We ran r2SCAN meta-GGA on trigonal ordered Cd0.2Zn0.8S in P3m1 (+1% biaxial strain in the (0001) plane) and found that its lattice strain Δd/d_0 of the (0001) planes is -0.626 %.
We ran GFN1-xTB (tight binding) on TaPt4S10 in C2/m (-3% biaxial strain in the (100) plane, other dimensions held) and found that its D(E) averaged from about 0.4 eV below to about 0.4 eV above E_F is 0.272 states/eV per atom.
We ran PET-OMAD-S+D3(BJ) (machine-learned potential) on trigonal ZrSSe in P3m1 (-2.4% uniaxial strain along [11-20]) (remark: without LO-TO splitting) and found that its highest Γ-point phonon frequency is 330 cm-1.
When trigonal Ga2AlAs3 in P3m1 is calculated with PBE+D3(BJ), the atomic volume is 23 Å³/atom.
When trigonal Zn3SeTe2 in P3m1 is calculated with DFT (PBEsol), the average electron effective mass is 0.09 m_0.
We ran r2SCAN meta-GGA on hexagonal Hg in P6/mmm (-1.6% uniaxial strain along [0001]) and found that its computed band gap is 0.0 eV. In the lab, unstrained Hg (solid) shows a band gap of 0 eV (a metal, no gap).
When rhombohedral Zr5Al2C3 in R-3m (+1.6% biaxial strain in the (11-20) plane) is calculated with r²SCAN+D3(BJ), the D(E) averaged from about 0.2 eV below to about 0.2 eV above E_F is 0.271 states/eV per atom.
We ran DFT (PBE) on tetragonal ordered Ge0.1Si0.9 in I-4m2 and found that its average electron effective mass is 0.26 m_0.
When eta-AuSn4 in Ccce is calculated with DFT (PBE), the crystallographic density D_x is 8.464 g cm⁻³, the average nearest-neighbour interatomic distance is 2.914 Å, the unit cell dimension a is 6.611 Å, the lattice constant b is 11.97 Å, the length of lattice vector c is 6.659 Å and the mean Au-site bond distance (CN = 8) is 2.924 Å. Experiment gives it a = 6.516 Å (298 K, Bond X-ray diffractometry, on the paper's own axes). Experiment gives AuSn4 (Aea2) a density of 8.931 g/cm³ (297.8 K, specific gravity of alloy at this composition).
When tetragonal HfZrSn2O8 in I-4 is calculated with SevenNet-0 (machine-learned potential), the atomic volume is 12 Å³/atom.
When trigonal Hf5NbCN5 in P3m1 is calculated with PET-OMat-S (machine-learned potential) (remark: without LO-TO splitting), the highest Γ-point phonon frequency is 615 cm-1.
We ran DFT (PBEsol) on a two-dimensional structure of PbO (on the lattice of SnO) and found that its ionization potential is 5.0 eV.